KW2O4 (Fd-3m, no. 227) (under 3 GPa pressure) was studied in DFT (PBEsol), where its unit-cell parameter a equals 9.138 Å, its D_calc equals 8.197 g/cm^3 and its average nearest-neighbor distance equals 2.115 Å. In8P3As2Sb3 (P3m1, no. 156) was studied in DFT (PBE), where its ΔHf equals -0.14 eV atom⁻¹. Pt2Mo-type VNi2 was studied in PET-OMAD-S (machine-learned potential), where its average volume per atom equals 11.0 A^3/atom. When it is measured, the volume is 11.57 Å³/atom (diffraction). Within PET-OMat-S (machine-learned potential), FeMn2 (P-3m1, no. 164) is found to have a lowest Γ-point phonon frequency excluding acoustic modes (imaginary reported as negative) of 104.1 cm^-1. Within DFT (PBEsol), MoGeSi (P21/m, no. 11) (ε_[100] = +1%, uniaxial) is found to have an electronic density of states near the Fermi level (within about 0.4 eV) of 0.139 states/eV per atom. Within PBE+U, Mg2MnNb2O8 (C2/c, no. 15) is found to have a magnetization M of 0.00 μB per atom. Within r2SCAN meta-GGA, WIrAl3 (I4mm, no. 107) is found to have an electronic density of states near the Fermi level (within about 0.2 eV) of 0.635 states/eV per atom. Hf2Ti2CN3 (Pmm2, no. 25) ((010)-plane biaxial strain: -1.5%) was studied in DFT (PBE), where its average volume per atom equals 10.7 A^3/atom. Within MACE-MPA-0 (machine-learned potential), CrTiN2 (P63/mmc) is found to have a lowest Γ-point phonon frequency excluding acoustic modes (imaginary reported as negative) of 111.8 cm^-1. Within SevenNet-l3i5 (machine-learned potential), MoTeBr (F-43m) is found to have an isotropic aggregate VP of 3.183 km s⁻¹, a transverse wave speed cT in a polycrystalline solid of 1.558 km s⁻¹ and a ΘD (elastic) of 175.7 K. SiWO5 (I4mm, no. 107) (under 20 GPa pressure) was studied in DFT (PBEsol), where its average volume per atom equals 13.2 A^3/atom. Within PET-MAD-S 1.6 (machine-learned potential), Cs2Na2PBr (P4mm, no. 99) is found to have a compression modulus of 15 GPa. Within DFT (PBEsol), H4CuO2Cl2 (C2/m, no. 12) (remark: not the ground state) is found to have a D_calc of 2.494 g/cm^3, an average nearest-neighbor distance of 1.340 Å, a unit-cell parameter a of 7.801 Å, a lattice constant b of 8.194 Å, a c lattice constant of 3.782 Å and a conventional unit cell angle β of 110.1 degrees. As measured, H4CuO2Cl2 (eriochalcite, orthorhombic, Pmna) has a density of 2.51 g/cm³. CsKMgSe2 (P-4m2, no. 115) (using the CsKMgTe2 cell parameters) was studied in PBE0@PBE, where its computed minimum direct band gap equals 2.687 eV. HfPtS4 (P2/m, no. 10) ((100)-plane biaxial strain: +2%) was studied in PBE+D3(BJ), where its unit-cell parameter a equals 5.521 Å, its lattice constant b equals 3.668 Å, its c lattice constant equals 6.001 Å, its D_calc equals 6.862 g/cm^3, its average nearest-neighbor distance equals 2.454 Å and its shortest S–neighbor distance in the first coordination shell equals 2.429 Å. Zr3Si3N8 (C2, no. 5) was studied in DFT (PBEsol) (remark: doubtful), where its hole effective mass mh* harmonically averaged over directions equals 1.435 mₑ. Li4MgGeO4 (C2/m, no. 12) (under 2.5 GPa pressure) was studied in PET-OMat-S (machine-learned potential), where its average volume per atom equals 9.4 A^3/atom. Within DFT (PBEsol), Ga7AlP8 (P-4m2, no. 115) is found to have an average volume per atom of 20.2 A^3/atom. GeSi7C8 (R3m, no. 160) ((0001)-plane biaxial strain: +0.8%) was studied in r2SCAN meta-GGA, where its electron band mass equals 0.45 mₑ. Ga3N2P (P3m1, no. 156) was studied in DFT (PBEsol), where its average volume per atom equals 14.0 A^3/atom. Within DFT (PBE), S (C2/m, no. 12) is found to have an electronic density of states near the Fermi level (within about 0.2 eV) of 0.191 states/eV per atom and a mean Fermi velocity ⟨vF⟩ of 6.032 10⁵ m/s. CuAl2B6 (C2/m, no. 12) ((001)-plane biaxial strain: -2.4%) was studied in DFT (PBEsol), where its electronic density of states near the Fermi level (within about 0.2 eV) equals 0.176 states/eV per atom, its energy relative to the unstrained structure equals 9.931 meV atom⁻¹ and its average in-plane stress (σxx + σyy)/2 (tensile > 0) equals -7.855 GPa. Within DFT-LDA, VMoO5 (P4/n, no. 85) ([001], [110] shear strain component = +2.4%) is found to have an electronic density of states near the Fermi level (within about 0.4 eV) of 0.234 states/eV per atom, an electron spin polarization in an energy window around EF of 24.83 % and a largest local spin magnetic moment μ_spin of 0.602 μB. In experiments on unstrained VMoO5 (P4/n), the ordered moment is 0.41 μB (for V, 2 K, neutron powder diffraction). Within DFT (PBE), Ga3Al3N5P (P3m1, no. 156) (ε_[1-100] = +0.5%, uniaxial) is found to have an electronic density of states near the Fermi level (within about 0.4 eV) of 0.053 states/eV per atom, an energy relative to the unstrained structure of 0.215 meV atom⁻¹ and a uniaxial normal stress (compression negative) of 1.146 GPa.